Relaxed structures from a DFT study of interstitial Fe in HfS2 (P-3m1)

They can include metastable forms and reference structures, such as a clean host or a free molecule. Learned potentials proposed many of the starting structures, and made any amorphous part.

A periodic cell (FeHf18S36, charge +2, atomic moments summing to 3.8 μB), relaxed in r2SCAN+rVV10 with forces of up to 0.11 eV/Å left:
55
Lattice="10.8913 0 0 5.4457 9.4321 0 0 0 11.7602" pbc="T T T"
Hf 3.668 0.048 0.006
Hf 7.256 0.037 0.002
Hf 1.858 3.187 0.008
Hf 9.065 3.183 0.007
Hf 3.643 6.296 0.003
Hf 7.269 6.293 0.006
Hf 10.908 6.314 0.034
Hf 5.457 3.175 0.081
S 3.628 2.116 1.472
S 7.291 2.11 1.467
S 10.906 2.067 1.458
S 5.455 5.293 1.469
S 9.079 5.264 1.452
S 12.733 5.263 1.454
S 7.226 8.441 1.456
S 10.903 8.424 1.451
S 14.578 8.437 1.455
Fe 10.894 0.019 2.933
S 1.764 1.035 4.411
S 5.436 1.048 4.415
S 9.116 1.031 4.41
S 3.61 4.208 4.412
S 7.263 4.21 4.414
S 10.885 4.18 4.398
S 5.436 7.405 4.409
S 9.049 7.362 4.397
S 12.712 7.357 4.394
Hf 5.434 3.157 5.832
Hf 10.882 6.299 5.785
Hf 3.639 0.001 5.864
Hf 9.071 3.179 5.861
Hf 12.698 3.176 5.862
Hf 7.278 6.291 5.859
Hf 14.483 6.285 5.858
Hf 12.672 9.425 5.86
Hf 10.883 0.012 6.026
S 3.612 2.102 7.266
S 7.262 2.097 7.258
S 10.884 2.143 7.327
S 5.434 5.269 7.258
S 9.082 5.259 7.272
S 12.679 5.26 7.271
S 7.282 8.379 7.327
S 10.881 8.375 7.272
S 14.487 8.379 7.321
S 1.853 1.094 10.304
S 9.059 1.093 10.3
S 5.457 7.33 10.299
S 5.46 1.098 10.355
S 3.661 4.213 10.354
S 7.259 4.213 10.355
S 10.909 4.204 10.367
S 9.079 7.375 10.369
S 12.73 7.369 10.358
Hf 10.905 0.028 11.601

A periodic cell (FeHf18S36, charge +4, atomic moments summing to 2.3 μB), relaxed in r2SCAN+rVV10 with forces of up to 0.20 eV/Å left:
55
Lattice="10.8913 0 0 5.4457 9.4321 0 0 0 11.7602" pbc="T T T"
Hf 3.669 0.024 0.029
Hf 7.247 0.022 0.04
Hf 1.858 3.145 0.023
Hf 9.054 3.147 0.022
Hf 3.653 6.244 0.036
Hf 7.26 6.248 0.026
Hf 5.455 3.132 0.09
Hf 10.891 6.276 0.059
S 10.896 1.987 1.438
S 7.176 8.432 1.433
S 14.64 8.437 1.448
S 3.628 2.086 1.492
S 7.285 2.088 1.491
S 5.459 5.246 1.492
S 9.066 5.225 1.472
S 12.721 5.221 1.469
S 10.891 8.389 1.469
Fe 0.001 0.002 2.937
S 1.7 0.999 4.426
S 5.456 1.043 4.404
S 9.164 1.005 4.439
S 3.618 4.219 4.407
S 7.275 4.208 4.402
S 10.883 4.19 4.382
S 12.71 7.35 4.378
S 5.445 7.45 4.436
S 9.057 7.351 4.383
Hf 5.448 3.156 5.814
Hf 9.082 3.187 5.847
Hf 12.687 3.192 5.839
Hf 7.287 6.288 5.849
Hf 10.888 6.304 5.783
Hf 9.096 9.417 5.833
Hf 12.677 9.408 5.844
Hf 14.48 6.298 5.851
Hf 10.864 0.009 6.163
S 3.603 2.096 7.221
S 7.273 2.085 7.238
S 5.431 5.263 7.235
S 10.892 2.18 7.35
S 9.088 5.26 7.271
S 12.683 5.262 7.266
S 7.32 8.366 7.338
S 10.885 8.378 7.267
S 14.453 8.36 7.364
S 1.889 1.078 10.277
S 9.02 1.071 10.291
S 5.448 7.255 10.286
S 5.458 1.058 10.365
S 3.659 4.175 10.367
S 7.254 4.175 10.361
S 10.906 4.172 10.395
S 9.069 7.347 10.393
S 12.736 7.341 10.416
Hf 5.472 9.427 11.471

A periodic cell (FeHf18S36, charge +4, atomic moments summing to 3.9 μB), relaxed in r2SCAN+rVV10 with forces of up to 0.12 eV/Å left:
55
Lattice="10.8913 0 0 5.4457 9.4321 0 0 0 11.7602" pbc="T T T"
Hf 3.664 0.033 0.02
Hf 7.232 0.017 0.022
Hf 1.851 3.172 0.025
Hf 9.034 3.162 0.028
Hf 3.617 6.266 0.029
Hf 7.251 6.256 0.028
Hf 10.894 6.295 0.048
Hf 5.436 3.15 0.107
S 7.165 8.446 1.448
S 10.885 1.999 1.457
S 3.607 2.091 1.496
S 7.275 2.082 1.494
S 9.066 5.242 1.478
S 12.706 5.239 1.481
S 5.435 5.277 1.493
S 10.883 8.402 1.472
S 14.602 8.443 1.455
Fe 10.897 0.019 2.933
S 1.738 1.029 4.411
S 9.176 1.026 4.419
S 5.457 1.07 4.394
S 3.634 4.233 4.385
S 7.275 4.231 4.388
S 10.906 4.195 4.373
S 9.066 7.39 4.372
S 12.734 7.382 4.37
S 5.456 7.473 4.409
Hf 3.663 0.022 5.845
Hf 7.231 0.008 5.846
Hf 5.447 3.177 5.818
Hf 9.091 3.216 5.837
Hf 12.724 3.206 5.837
Hf 7.308 6.311 5.839
Hf 10.904 6.323 5.758
Hf 14.49 6.3 5.841
Hf 10.894 0.031 6.143
S 3.627 2.123 7.246
S 7.281 2.12 7.235
S 5.453 5.294 7.229
S 10.905 2.199 7.331
S 9.103 5.285 7.255
S 12.693 5.283 7.253
S 7.331 8.388 7.337
S 10.898 8.394 7.26
S 14.473 8.382 7.336
S 1.867 1.09 10.29
S 9.009 1.085 10.291
S 5.436 7.274 10.296
S 5.443 1.079 10.367
S 3.647 4.189 10.372
S 7.238 4.187 10.371
S 10.888 4.178 10.397
S 12.713 7.348 10.38
S 9.06 7.353 10.391
Hf 10.892 0.01 11.484

A periodic cell (FeHf18S36, charge +1, atomic moments summing to 3 μB), relaxed in r2SCAN+rVV10:
55
Lattice="10.8913 0 0 5.4457 9.4321 0 0 0 11.7602" pbc="T T T"
Hf 3.656 0.043 0.015
Hf 7.258 0.04 0.014
Hf 1.841 3.184 0.011
Hf 9.067 3.182 0.016
Hf 3.644 6.303 0.012
Hf 7.266 6.299 0.011
Hf 10.902 6.319 0.026
Hf 5.453 3.173 0.051
S 12.721 5.271 1.448
S 10.902 8.415 1.45
S 3.633 2.123 1.461
S 7.283 2.119 1.462
S 10.91 2.096 1.462
S 5.456 5.285 1.461
S 9.078 5.269 1.45
S 7.248 8.438 1.465
S 14.559 8.431 1.463
Fe 10.894 0.02 2.933
S 1.782 1.041 4.403
S 9.093 1.034 4.401
S 5.439 1.058 4.417
S 3.62 4.202 4.418
S 7.263 4.204 4.416
S 10.885 4.187 4.405
S 12.708 7.35 4.405
S 5.431 7.376 4.404
S 9.058 7.354 4.404
Hf 5.439 3.154 5.841
Hf 10.888 6.3 5.815
Hf 3.638 0 5.852
Hf 9.075 3.173 5.855
Hf 12.698 3.169 5.854
Hf 7.274 6.29 5.85
Hf 14.5 6.288 5.855
Hf 12.685 9.429 5.851
Hf 10.881 0.004 5.952
S 3.613 2.099 7.265
S 7.267 2.097 7.261
S 10.886 2.125 7.301
S 5.44 5.262 7.264
S 9.076 5.251 7.277
S 12.686 5.253 7.276
S 7.274 8.382 7.3
S 10.883 8.378 7.274
S 14.494 8.382 7.304
S 1.847 1.09 10.322
S 9.067 1.09 10.326
S 7.265 4.221 10.348
S 5.455 7.347 10.325
S 5.458 1.095 10.353
S 3.655 4.219 10.351
S 10.901 4.21 10.362
S 9.074 7.376 10.365
S 12.728 7.373 10.361
Hf 10.906 0.036 11.674

A periodic cell (FeHf18S36, charge +3, atomic moments summing to 4.6 μB), relaxed in r2SCAN+rVV10 with forces of up to 0.12 eV/Å left:
55
Lattice="10.8913 0 0 5.4457 9.4321 0 0 0 11.7602" pbc="T T T"
Hf 3.668 0.067 0.02
Hf 7.217 0.064 0.029
Hf 1.851 3.207 0.032
Hf 9.02 3.2 0.039
Hf 3.627 6.284 0.028
Hf 7.244 6.28 0.025
Hf 10.879 6.324 0.042
Hf 5.437 3.186 0.117
S 10.882 2.025 1.466
S 3.605 2.12 1.504
S 7.269 2.12 1.507
S 5.437 5.306 1.505
S 9.053 5.276 1.474
S 12.708 5.278 1.474
S 10.882 8.432 1.47
S 7.161 8.472 1.453
S 14.601 8.472 1.46
Fe 10.893 0.02 2.933
S 1.739 1 4.405
S 5.46 1.041 4.396
S 9.18 1.001 4.412
S 3.632 4.196 4.392
S 7.287 4.195 4.393
S 10.905 4.165 4.361
S 5.458 7.447 4.4
S 9.072 7.351 4.361
S 12.738 7.352 4.361
Hf 10.907 6.285 5.749
Hf 5.46 3.15 5.825
Hf 9.098 3.192 5.841
Hf 12.714 3.188 5.838
Hf 7.318 6.271 5.828
Hf 14.49 6.265 5.834
Hf 9.124 9.41 5.838
Hf 12.674 9.404 5.845
Hf 5.452 9.431 6.129
S 3.618 2.085 7.231
S 7.298 2.083 7.232
S 5.458 5.276 7.226
S 10.908 2.159 7.328
S 9.113 5.257 7.253
S 12.694 5.256 7.253
S 10.903 8.35 7.256
S 14.481 8.35 7.324
S 7.329 8.353 7.321
S 1.861 1.123 10.302
S 9.012 1.12 10.305
S 5.434 7.314 10.299
S 5.438 1.122 10.37
S 3.649 4.214 10.374
S 7.229 4.215 10.372
S 10.882 4.196 10.402
S 9.042 7.389 10.392
S 12.722 7.389 10.397
Hf 10.888 0.042 11.497

A periodic cell (FeHf18S36, charge +1, atomic moments summing to 2.9 μB), relaxed in r2SCAN+rVV10 with forces of up to 0.18 eV/Å left:
55
Lattice="10.8913 0 0 5.4457 9.4321 0 0 0 11.7602" pbc="T T T"
Hf 10.837 6.274 0.046
Hf 7.26 0.072 0.053
Hf 3.675 6.28 0.053
S 3.631 2.123 1.411
S 7.255 2.149 1.425
S 10.88 2.122 1.41
S 5.468 5.242 1.429
S 9.045 5.244 1.427
S 12.701 5.26 1.427
S 7.257 8.392 1.406
S 10.887 8.4 1.423
S 14.518 8.402 1.435
S 1.813 1.071 4.389
S 5.453 1.071 4.418
S 9.062 1.076 4.409
S 3.634 4.228 4.415
S 7.26 4.217 4.436
S 10.878 4.211 4.397
S 5.441 7.343 4.407
S 9.065 7.353 4.394
S 12.702 7.358 4.449
Hf 3.614 0.025 5.816
Hf 10.893 0.022 5.816
Hf 5.435 3.165 5.847
Hf 12.704 3.152 5.814
Hf 10.833 6.28 5.792
Hf 7.263 0.026 5.858
Hf 9.065 3.146 5.862
Hf 7.24 6.314 5.864
Hf 14.526 6.314 5.859
S 3.606 2.106 7.268
S 7.252 2.108 7.299
S 10.906 2.109 7.267
S 12.689 5.209 7.307
S 5.431 5.268 7.299
S 9.087 5.27 7.284
S 7.255 8.424 7.27
S 10.832 8.419 7.308
S 14.584 8.446 7.324
Fe 12.723 7.375 8.046
S 1.806 1.068 10.303
S 5.457 1.057 10.315
S 9.059 1.056 10.314
S 3.621 4.23 10.313
S 7.256 4.208 10.287
S 10.892 4.225 10.31
S 5.424 7.353 10.316
S 9.087 7.353 10.316
S 12.708 7.356 10.362
Hf 3.617 0.03 11.744
Hf 5.436 3.163 11.714
Hf 9.074 3.161 11.713
Hf 12.703 3.155 11.744
Hf 7.254 6.306 11.714
Hf 10.891 0.025 11.751

A periodic cell (FeHf18S36, charge +1, atomic moments summing to 2.9 μB), relaxed in r2SCAN+rVV10 with forces of up to 0.19 eV/Å left:
55
Lattice="10.8913 0 0 5.4457 9.4321 0 0 0 11.7602" pbc="T T T"
Hf 7.241 0.011 0.004
Hf 3.626 6.269 0.002
S 7.26 2.121 1.411
S 5.464 5.231 1.41
S 9.051 5.229 1.41
S 12.703 5.228 1.441
S 10.876 8.389 1.44
S 14.533 8.392 1.423
S 3.696 2.139 1.464
S 10.832 2.12 1.45
S 7.248 8.331 1.452
Fe 1.831 1.066 2.185
S 7.264 4.19 4.444
S 12.708 7.336 4.43
S 1.824 1.049 4.503
S 5.431 1.042 4.452
S 9.098 1.043 4.452
S 3.622 4.176 4.456
S 10.912 4.179 4.453
S 5.455 7.351 4.454
S 9.081 7.355 4.451
Hf 7.263 0.003 5.854
Hf 5.457 3.143 5.89
Hf 9.076 3.149 5.884
Hf 3.635 6.284 5.853
Hf 7.272 6.28 5.883
Hf 10.891 6.284 5.854
Hf 16.291 9.403 5.949
Hf 12.711 3.196 5.955
Hf 9.129 9.405 5.953
S 3.635 2.094 7.336
S 7.269 2.087 7.31
S 10.896 2.092 7.33
S 5.445 5.244 7.305
S 9.087 5.241 7.311
S 12.709 5.272 7.328
S 7.264 8.386 7.328
S 10.924 8.365 7.327
S 14.499 8.367 7.326
S 5.439 1.038 10.306
S 9.072 1.041 10.301
S 3.615 4.195 10.306
S 7.261 4.198 10.288
S 10.904 4.194 10.316
S 5.434 7.342 10.303
S 12.708 7.341 10.342
S 9.083 7.352 10.319
S 1.815 1.051 10.355
Hf 5.453 3.15 11.715
Hf 9.063 3.151 11.713
Hf 7.258 6.279 11.715
Hf 16.29 9.411 11.71
Hf 3.642 0.005 11.757
Hf 12.712 3.156 11.757
Hf 10.883 6.283 11.754

A periodic cell (FeHf36S72, charge +2, atomic moments summing to 3.8 μB), relaxed in r2SCAN+rVV10:
109
Lattice="10.8913 -6.2881 -5.8801 0 12.5762 -5.8801 10.8913 6.2881 5.8801" pbc="T T T"
Fe 10.891 6.288 -8.819
S 10.892 -2.129 -7.276
S 9.074 1.044 -7.317
S 12.708 1.044 -7.317
S 7.263 4.193 -7.338
S 10.891 4.241 -7.343
S 14.519 4.194 -7.337
S 5.441 7.337 -7.318
S 9.119 7.313 -7.343
S 12.664 7.313 -7.345
S 16.34 7.337 -7.318
S 3.603 10.498 -7.276
S 7.259 10.484 -7.316
S 10.891 10.478 -7.336
S 14.523 10.484 -7.316
S 18.18 10.497 -7.277
Hf 10.891 0 -5.88
Hf 9.036 3.126 -5.888
Hf 12.746 3.125 -5.888
Hf 7.226 6.263 -5.889
Hf 14.556 6.264 -5.889
Hf 5.446 9.432 -5.88
Hf 16.337 9.432 -5.881
Hf 9.08 9.475 -5.887
Hf 12.702 9.474 -5.887
Hf 10.892 6.289 -5.742
S 7.254 2.105 -4.459
S 10.891 2.128 -4.484
S 14.53 2.105 -4.459
S 5.45 5.229 -4.46
S 16.332 5.229 -4.461
S 7.288 8.366 -4.484
S 14.495 8.367 -4.484
S 9.088 11.529 -4.457
S 12.695 11.528 -4.457
S 10.891 -4.242 -4.417
S 9.075 -1.044 -4.442
S 12.708 -1.044 -4.443
S 9.052 5.227 -4.435
S 12.731 5.226 -4.434
S 3.633 8.38 -4.444
S 10.891 8.411 -4.432
S 18.15 8.38 -4.444
S 5.45 11.526 -4.442
S 16.334 11.526 -4.442
S 1.772 11.552 -4.416
S 20.011 11.551 -4.415
S 1.839 1.061 -1.445
S 5.441 1.059 -1.42
S 9.068 1.055 -1.444
S 12.716 1.056 -1.444
S 16.342 1.059 -1.419
S 19.943 1.062 -1.445
S 3.638 4.182 -1.42
S 7.253 4.187 -1.427
S 10.891 4.193 -1.435
S 14.53 4.188 -1.427
S 18.145 4.182 -1.42
S 5.448 7.325 -1.446
S 9.077 7.335 -1.436
S 12.706 7.335 -1.436
S 16.336 7.325 -1.445
S 7.272 10.484 -1.446
S 10.892 10.489 -1.428
S 14.511 10.485 -1.446
S 9.088 13.624 -1.422
S 12.694 13.623 -1.423
S 10.892 16.741 -1.448
Hf 3.666 0.025 0.01
Hf 7.267 0.01 0.002
Hf 10.892 0.025 -0.03
Hf 14.517 0.009 0.002
Hf 18.118 0.024 0.01
Hf 1.855 3.162 0.009
Hf 5.468 3.156 0.033
Hf 9.08 3.152 0.001
Hf 12.701 3.153 0.001
Hf 16.315 3.156 0.034
Hf 19.929 3.163 0.009
Hf 3.642 6.288 0
Hf 7.27 6.287 0
Hf 10.891 6.288 0
Hf 14.512 6.288 0.001
Hf 18.141 6.287 0.001
Hf 5.468 9.419 -0.032
Hf 9.082 9.422 -0.001
Hf 12.702 9.423 0
Hf 16.315 9.419 -0.032
Hf 7.266 12.566 -0.001
Hf 10.891 12.551 0.031
Hf 14.516 12.566 -0.001
Hf 9.08 15.678 0.008
Hf 12.703 15.677 0.008
S 7.271 2.091 1.447
S 10.891 2.088 1.429
S 14.51 2.091 1.447
S 9.077 5.24 1.436
S 12.706 5.241 1.437
S 5.447 5.251 1.446
S 16.335 5.251 1.447
S 7.254 8.388 1.428
S 10.892 8.382 1.436
S 14.529 8.388 1.428
S 9.067 11.52 1.445
S 12.715 11.52 1.445
S 3.628 2.094 1.459
S 18.155 2.094 1.458
S 10.891 14.674 1.457
Hf 10.891 6.287 5.742

A periodic cell (FeHf36S72, atomic moments summing to 2.2 μB), relaxed in r2SCAN+rVV10:
109
Lattice="10.8913 -6.2881 -5.8801 0 12.5762 -5.8801 10.8913 6.2881 5.8801" pbc="T T T"
Hf 10.933 6.315 -11.723
Fe 12.706 7.338 -9.619
S 10.903 -2.101 -7.311
S 9.082 1.045 -7.318
S 12.706 1.05 -7.308
S 7.261 4.194 -7.318
S 10.892 4.199 -7.298
S 14.52 4.198 -7.297
S 5.443 7.347 -7.317
S 9.079 7.337 -7.297
S 12.706 7.338 -7.287
S 16.333 7.337 -7.297
S 3.63 10.497 -7.309
S 7.259 10.482 -7.307
S 10.894 10.48 -7.297
S 14.518 10.479 -7.297
S 18.154 10.483 -7.306
Hf 7.269 -0.007 -5.88
Hf 10.897 -0.02 -5.878
Hf 9.066 3.125 -5.886
Hf 12.706 3.129 -5.864
Hf 3.625 6.303 -5.88
Hf 7.236 6.292 -5.886
Hf 9.061 9.443 -5.863
Hf 16.351 9.443 -5.864
Hf 5.428 9.451 -5.876
Hf 12.706 -3.191 -5.847
Hf 10.839 6.26 -5.828
Hf 14.573 6.26 -5.828
Hf 12.706 9.493 -5.827
Hf 3.588 12.604 -5.844
S 10.832 -4.155 -4.384
S 12.706 -1.06 -4.433
S 9.075 -1.046 -4.448
S 7.257 2.095 -4.45
S 10.884 2.093 -4.446
S 14.528 2.094 -4.446
S 5.44 5.24 -4.45
S 9.05 5.228 -4.433
S 12.706 5.25 -4.442
S 16.362 5.227 -4.432
S 3.629 8.385 -4.448
S 7.252 8.383 -4.446
S 10.898 8.383 -4.442
S 14.515 8.383 -4.442
S 18.159 8.382 -4.446
S 1.815 11.461 -4.384
S 5.433 11.537 -4.43
S 9.075 11.539 -4.445
S 16.338 11.539 -4.445
S 19.98 11.537 -4.429
S 12.705 11.559 -4.431
S 1.815 1.048 -1.466
S 5.434 1.043 -1.43
S 9.067 1.046 -1.436
S 12.706 1.049 -1.437
S 16.344 1.046 -1.434
S 19.979 1.043 -1.43
S 3.617 4.187 -1.431
S 7.252 4.188 -1.441
S 10.886 4.191 -1.435
S 14.527 4.191 -1.436
S 18.16 4.188 -1.44
S 5.439 7.333 -1.437
S 9.07 7.335 -1.435
S 12.706 7.338 -1.431
S 16.341 7.333 -1.435
S 7.26 10.482 -1.438
S 10.891 10.489 -1.435
S 14.52 10.488 -1.435
S 9.077 13.635 -1.436
S 12.705 13.636 -1.441
S 10.89 16.785 -1.429
Hf 7.237 0.007 0.004
Hf 10.878 0.021 -0.005
Hf 14.534 0.02 -0.005
Hf 18.176 0.008 0.004
Hf 5.433 3.138 -0.023
Hf 9.064 3.143 0
Hf 12.707 3.148 -0.009
Hf 16.348 3.143 0.001
Hf 19.979 3.138 -0.023
Hf 3.623 6.268 0.002
Hf 7.251 6.281 0
Hf 10.887 6.288 -0.003
Hf 14.525 6.287 -0.003
Hf 5.455 9.413 -0.006
Hf 9.078 9.434 -0.008
Hf 12.705 9.439 -0.002
Hf 16.334 9.433 -0.008
Hf 7.284 12.579 -0.005
Hf 10.895 12.591 0.002
Hf 9.092 15.739 0.005
Hf 12.706 15.737 -0.024
S 7.261 2.099 1.432
S 10.891 2.104 1.431
S 14.522 2.102 1.431
S 18.151 2.1 1.433
S 5.445 5.242 1.432
S 9.07 5.239 1.43
S 12.705 5.24 1.427
S 16.342 5.24 1.43
S 7.265 8.383 1.431
S 10.889 8.387 1.428
S 14.522 8.387 1.427
S 9.081 11.528 1.432
S 12.706 11.537 1.431
S 10.892 14.673 1.434
S 3.689 2.133 1.496

A periodic cell (FeHf36S72, charge +1, atomic moments summing to 3 μB), relaxed in r2SCAN+rVV10:
109
Lattice="10.8913 -6.2881 -5.8801 0 12.5762 -5.8801 10.8913 6.2881 5.8801" pbc="T T T"
Fe 10.892 6.288 -8.821
S 10.897 4.22 -7.356
S 9.101 7.32 -7.353
S 12.686 7.316 -7.359
S 10.89 -2.125 -7.279
S 9.073 1.041 -7.318
S 12.709 1.044 -7.317
S 7.259 4.19 -7.34
S 14.524 4.19 -7.343
S 5.438 7.336 -7.316
S 16.343 7.335 -7.315
S 3.602 10.492 -7.278
S 7.26 10.484 -7.316
S 10.892 10.483 -7.346
S 14.522 10.485 -7.316
S 18.181 10.494 -7.277
Hf 10.892 0 -5.881
Hf 9.052 3.137 -5.898
Hf 12.732 3.142 -5.897
Hf 7.247 6.269 -5.896
Hf 14.532 6.267 -5.898
Hf 5.446 9.432 -5.881
Hf 16.337 9.432 -5.881
Hf 9.09 9.457 -5.895
Hf 12.694 9.456 -5.899
Hf 10.896 6.287 -5.813
S 7.261 2.107 -4.461
S 10.893 2.124 -4.481
S 14.523 2.107 -4.459
S 5.453 5.232 -4.462
S 16.328 5.233 -4.463
S 7.289 8.372 -4.482
S 14.495 8.371 -4.484
S 9.087 11.524 -4.46
S 12.695 11.521 -4.462
S 10.886 -4.22 -4.405
S 9.074 -1.044 -4.444
S 12.71 -1.042 -4.442
S 9.067 5.233 -4.449
S 12.72 5.231 -4.442
S 3.632 8.38 -4.444
S 10.892 8.395 -4.446
S 18.152 8.38 -4.444
S 1.791 11.544 -4.408
S 5.453 11.528 -4.444
S 16.332 11.529 -4.445
S 19.989 11.548 -4.402
S 1.825 1.055 -1.431
S 5.439 1.056 -1.417
S 9.071 1.055 -1.445
S 12.711 1.053 -1.444
S 16.347 1.056 -1.418
S 19.955 1.056 -1.438
S 3.631 4.181 -1.419
S 7.255 4.189 -1.43
S 10.892 4.191 -1.434
S 14.53 4.188 -1.429
S 18.151 4.181 -1.421
S 5.448 7.326 -1.445
S 9.076 7.337 -1.434
S 12.707 7.337 -1.433
S 16.335 7.326 -1.443
S 7.269 10.481 -1.444
S 10.891 10.489 -1.428
S 14.512 10.481 -1.444
S 9.088 13.631 -1.418
S 12.695 13.628 -1.419
S 10.891 16.757 -1.434
Hf 3.645 0.019 0.016
Hf 7.266 0.008 0
Hf 10.89 0.015 -0.025
Hf 14.519 0.009 0.001
Hf 18.142 0.021 0.018
Hf 9.078 3.148 -0.001
Hf 12.706 3.148 -0.001
Hf 19.942 3.145 0.017
Hf 1.84 3.15 0.019
Hf 5.46 3.153 0.024
Hf 16.327 3.151 0.026
Hf 3.639 6.29 0
Hf 7.264 6.288 0
Hf 10.891 6.288 0
Hf 14.518 6.286 0
Hf 18.144 6.285 0.001
Hf 5.456 9.424 -0.025
Hf 9.078 9.429 0.001
Hf 12.703 9.429 0.001
Hf 16.322 9.423 -0.023
Hf 7.265 12.567 0
Hf 10.892 12.561 0.026
Hf 14.516 12.568 0
Hf 9.089 15.696 0.019
Hf 12.693 15.695 0.016
S 7.27 2.094 1.444
S 10.892 2.088 1.427
S 14.514 2.094 1.445
S 5.447 5.249 1.444
S 9.076 5.24 1.434
S 12.706 5.24 1.435
S 16.335 5.249 1.446
S 7.255 8.387 1.428
S 10.891 8.383 1.435
S 14.526 8.386 1.429
S 9.072 11.523 1.444
S 12.711 11.522 1.446
S 3.633 2.098 1.461
S 18.15 2.097 1.464
S 10.891 14.669 1.466
Hf 10.887 6.289 5.813

A periodic cell (FeHf36S72, charge +3, atomic moments summing to 4.6 μB), relaxed in r2SCAN+rVV10:
109
Lattice="10.8913 -6.2881 -5.8801 0 12.5762 -5.8801 10.8913 6.2881 5.8801" pbc="T T T"
Fe 10.891 6.288 -8.819
S 10.892 -2.135 -7.268
S 9.076 1.045 -7.32
S 12.707 1.045 -7.32
S 7.265 4.195 -7.342
S 14.518 4.195 -7.342
S 10.892 4.288 -7.332
S 5.444 7.338 -7.32
S 9.161 7.287 -7.331
S 12.623 7.287 -7.331
S 16.339 7.338 -7.32
S 3.597 10.501 -7.268
S 7.259 10.482 -7.32
S 10.892 10.475 -7.34
S 14.525 10.482 -7.32
S 18.186 10.501 -7.268
Hf 10.891 0 -5.881
Hf 9.026 3.115 -5.892
Hf 12.757 3.115 -5.892
Hf 7.21 6.259 -5.892
Hf 14.573 6.26 -5.892
Hf 5.446 9.433 -5.881
Hf 16.337 9.432 -5.881
Hf 9.075 9.491 -5.891
Hf 12.709 9.491 -5.891
Hf 10.891 6.287 -5.626
S 7.252 2.106 -4.461
S 10.891 2.135 -4.493
S 14.531 2.106 -4.461
S 5.45 5.227 -4.461
S 16.334 5.227 -4.461
S 7.294 8.365 -4.493
S 14.489 8.365 -4.493
S 9.089 11.531 -4.461
S 12.694 11.531 -4.461
S 10.891 -4.287 -4.427
S 9.076 -1.044 -4.441
S 12.707 -1.044 -4.441
S 9.03 5.214 -4.416
S 12.753 5.214 -4.416
S 3.634 8.383 -4.441
S 10.892 8.437 -4.418
S 18.149 8.383 -4.44
S 5.448 11.527 -4.44
S 16.335 11.527 -4.44
S 1.731 11.578 -4.428
S 20.051 11.578 -4.428
S 1.862 1.075 -1.463
S 19.921 1.075 -1.463
S 5.446 7.323 -1.451
S 16.337 7.323 -1.452
S 7.273 10.487 -1.45
S 14.51 10.487 -1.451
S 10.892 16.716 -1.462
S 5.442 1.061 -1.418
S 9.065 1.055 -1.449
S 12.719 1.055 -1.449
S 16.341 1.061 -1.419
S 3.64 4.183 -1.419
S 7.25 4.187 -1.427
S 10.891 4.191 -1.435
S 14.533 4.187 -1.427
S 18.143 4.183 -1.419
S 9.075 7.336 -1.435
S 12.708 7.336 -1.436
S 10.892 10.491 -1.427
S 9.089 13.622 -1.419
S 12.694 13.622 -1.419
Hf 3.681 0.029 0.013
Hf 7.269 0.015 0.001
Hf 10.892 0.034 -0.04
Hf 14.514 0.015 0.001
Hf 18.101 0.029 0.012
Hf 1.866 3.174 0.012
Hf 5.474 3.161 0.042
Hf 9.081 3.154 0
Hf 12.702 3.154 0
Hf 16.309 3.161 0.042
Hf 19.917 3.174 0.012
Hf 3.649 6.288 0
Hf 7.271 6.288 0
Hf 10.892 6.288 -0.001
Hf 14.512 6.288 0
Hf 18.134 6.288 0
Hf 5.475 9.415 -0.041
Hf 9.081 9.422 0
Hf 12.702 9.422 -0.001
Hf 16.309 9.415 -0.041
Hf 10.891 12.543 0.041
Hf 7.269 12.562 0
Hf 14.514 12.562 -0.001
Hf 9.075 15.662 0.012
Hf 12.708 15.662 0.012
S 10.892 2.087 1.427
S 9.076 5.241 1.435
S 12.707 5.241 1.435
S 7.251 8.39 1.427
S 10.892 8.385 1.435
S 14.532 8.39 1.427
S 9.064 11.521 1.45
S 12.719 11.521 1.449
S 3.626 2.094 1.463
S 7.273 2.09 1.451
S 14.51 2.09 1.451
S 18.157 2.094 1.462
S 5.446 5.254 1.452
S 16.337 5.254 1.451
S 10.891 14.678 1.461
Hf 10.892 6.29 5.627

A periodic cell (FeHf18S36, charge +2, atomic moments summing to 3.7 μB), relaxed in r2SCAN+rVV10 with forces of up to 0.23 eV/Å left:
55
Lattice="10.8913 0 0 5.4457 9.4321 0 0 0 11.7602" pbc="T T T"
Hf 3.651 6.278 0.013
S 3.648 2.075 1.436
S 7.292 2.104 1.411
S 10.894 2.101 1.416
S 5.509 5.262 1.382
S 9.088 5.272 1.403
S 12.68 5.258 1.385
S 7.241 8.363 1.421
S 10.949 8.366 1.429
S 14.539 8.402 1.404
Fe 9.098 7.36 2.317
S 9.101 1.068 4.446
S 3.658 4.21 4.431
S 1.868 1.049 4.466
S 5.442 1.045 4.465
S 7.289 4.245 4.455
S 10.909 4.242 4.459
S 5.497 7.349 4.463
S 12.7 7.355 4.463
S 9.099 7.377 4.565
Hf 1.831 3.159 5.844
Hf 5.483 3.153 5.845
Hf 3.651 6.318 5.844
Hf 0.02 0.03 5.89
Hf 7.291 0.033 5.893
Hf 9.097 3.157 5.883
Hf 3.655 0.095 6.01
Hf 7.214 6.267 5.988
Hf 10.98 6.273 5.987
S 7.282 2.125 7.316
S 10.916 2.125 7.311
S 3.655 2.176 7.341
S 5.427 5.234 7.335
S 12.77 5.237 7.336
S 9.099 5.26 7.337
S 7.276 8.402 7.348
S 14.545 8.399 7.308
S 10.926 8.406 7.351
S 1.837 1.05 10.308
S 5.458 1.051 10.303
S 9.096 1.058 10.286
S 3.648 4.195 10.319
S 7.283 4.16 10.28
S 10.905 4.164 10.283
S 5.432 7.368 10.276
S 9.096 7.367 10.273
S 12.749 7.369 10.277
Hf 7.224 6.255 11.566
Hf 10.97 6.261 11.576
Hf 3.652 0.007 11.726
Hf 7.3 0.028 11.719
Hf 10.897 0.023 11.73
Hf 1.856 3.127 11.748
Hf 5.439 3.125 11.75
Hf 9.096 3.096 11.723
